First-principles data

SnBaK2I6 [R3, rhombohedral], ε_[11-20] = -0.8%, uniaxial by DFT-r2SCAN (remark: without LO-TO splitting) -> top optical phonon 108 cm-1
ordered InP0.8As0.2 [Imm2, orthorhombic] by PET-OMat-S+D3(BJ) (machine-learned potential) (remark: without LO-TO splitting) -> top optical phonon 331 cm-1
CuYSi [P4/nmm, tetragonal] by PET-OMat-S (machine-learned potential) (remark: without LO-TO splitting) -> top optical phonon 293 cm-1
Zn2N [Pnnm, orthorhombic], in the Co2N lattice by DFT-HSE06 (remark: without LO-TO splitting) -> top optical phonon 746 cm-1
sulphur (S) [Cmme, orthorhombic], under an applied pressure of 2 GPa by PET-OMat-S+D3(BJ) (machine-learned potential) (remark: doubtful: it relaxed to a cell whose proportions differ from the given one's by over 8%; without LO-TO splitting) -> top optical phonon 742 cm-1; vs experiment: S (Fddd) at ambient pressure: highest zone-centre phonon = 477 cm⁻¹ (the highest of the modes with A_g symmetry, below 20 K, by vibrational spectroscopy)
SnScTe [P4/nmm, tetragonal], +1% biaxial strain in (001), no Poisson relaxation by DFT-PBEsol (remark: without LO-TO splitting) -> top optical phonon 194 cm-1
Ta2V5 [I4/mmm], on the lattice of Ta2Nb5 by PET-OMAD-S (machine-learned potential) (remark: without LO-TO splitting) -> top optical phonon 180 cm-1
Zn7CaO8 [P3m1, trigonal], +2.25% biaxial strain in (10-10), no Poisson relaxation by DFT-r2SCAN (remark: without LO-TO splitting) -> top optical phonon 529 cm-1
TiSiSb [P4/nmm, tetragonal] by PET-MAD-S 1.6 (machine-learned potential) (remark: without LO-TO splitting) -> top optical phonon 328 cm-1
CdLaMg2P3 [P6_3/mmc, hexagonal] by DFT-r2SCAN (remark: without LO-TO splitting) -> top optical phonon 413 cm-1
ZrMgN2 [R-3m, rhombohedral] by DFT-PBEsol (remark: without LO-TO splitting) -> top optical phonon 627 cm-1
AlLa3S6 [P3m1, trigonal] by PET-OMAD-S+D3(BJ) (machine-learned potential) (remark: without LO-TO splitting) -> top optical phonon 355 cm-1
Ir5Ta [Cmmm, orthorhombic] by SevenNet-0 (machine-learned potential) (remark: without LO-TO splitting) -> top optical phonon 153 cm-1
SnCuLa [P6_3mc, hexagonal], in the LaAuSn lattice by PET-MAD-S 1.6 (machine-learned potential) (remark: without LO-TO splitting) -> top optical phonon 136 cm-1
Sn5Si2C [Cmm2, orthorhombic] by MACE-MPA-0 (machine-learned potential) (remark: doubtful: it relaxed to a cell whose proportions differ from the given one's by over 8%; without LO-TO splitting) -> top optical phonon 564 cm-1
RbKAuBi [Ama2] by r²SCAN+D3(BJ)-ATM (remark: without LO-TO splitting) -> top optical phonon 152 cm-1
zirconium germanate (ZrGeO4) [Cmmm, orthorhombic], +3% biaxial strain in (001), no Poisson relaxation by DFT-PBEsol (remark: without LO-TO splitting) -> top optical phonon 710 cm-1; vs experiment: unstrained ZrGeO4 (I41/a): highest zone-centre phonon = 802 cm⁻¹ (powder, Raman spectroscopy)
SnAl2Sr3Ge [Imm2, orthorhombic] by DFT-PBEsol (remark: without LO-TO splitting) -> top optical phonon 388 cm-1
PdSrTe [P-6m2, hexagonal] by PET-MAD-S 1.6 (machine-learned potential) (remark: without LO-TO splitting) -> top optical phonon 178 cm-1
Al2TeSe4 [I4/m], -3% uniaxial strain along [110] by DFT-r2SCAN (remark: without LO-TO splitting) -> top optical phonon 416 cm-1
mercuric selenide (HgSe) [Pnma, orthorhombic], -0.75% (100) biaxial strain by r²SCAN+D3(BJ) (remark: without LO-TO splitting) -> top optical phonon 199 cm-1; vs experiment: unstrained HgSe (F-43m): highest zone-centre phonon = 132 cm⁻¹ (far-infrared reflectivity)
rhombohedral graphite (carbon), under an applied pressure of 4 GPa by r²SCAN+rVV10 (remark: without LO-TO splitting) -> top optical phonon 1602 cm-1; vs experiment: C (diamond, Fd-3m) at ambient pressure: highest zone-centre phonon = 1332 cm⁻¹ (single crystal, T2g, Raman)
CdMg2O3 [P4/nmm, tetragonal] by DFT-r2SCAN (remark: without LO-TO splitting) -> top optical phonon 672 cm-1
CuPt2Mg3 [Cmmm, orthorhombic] by DFT-PBEsol (remark: without LO-TO splitting) -> top optical phonon 327 cm-1
B-niobium(V) oxide by MACE-MPA-0 (machine-learned potential) (remark: without LO-TO splitting) -> top optical phonon 889 cm-1; vs experiment: highest zone-centre phonon = 935 cm⁻¹ (B, 298 K)
BaMgRh2N2 [P4/mmm] by WC (remark: without LO-TO splitting) -> top optical phonon 852 cm-1
CuRb3I2 [Immm, orthorhombic] by DFT-PBEsol (remark: without LO-TO splitting) -> top optical phonon 83 cm-1
Pt2Sc3Mg [P4/mmm, tetragonal] by PET-MAD-S 1.6 (machine-learned potential) (remark: without LO-TO splitting) -> top optical phonon 286 cm-1
barium aluminum niobate (Ba2AlNbO6) [Fm-3m, cubic], ε_[111] = -2.4%, uniaxial by DFT-r2SCAN (remark: without LO-TO splitting) -> top optical phonon 776 cm-1
AuRb2Cl [Cmcm, orthorhombic], ε_[010] = -1.2%, uniaxial by DFT-HSE06 (remark: without LO-TO splitting) -> top optical phonon 150 cm-1
tellurium trioxide (TeO3) [R-3c, rhombohedral], -3% (11-20) biaxial strain by DFT-PBEsol (remark: without LO-TO splitting) -> top optical phonon 820 cm-1
Si3GeC6 [Cm] by DFT-PBEsol (remark: without LO-TO splitting) -> top optical phonon 948 cm-1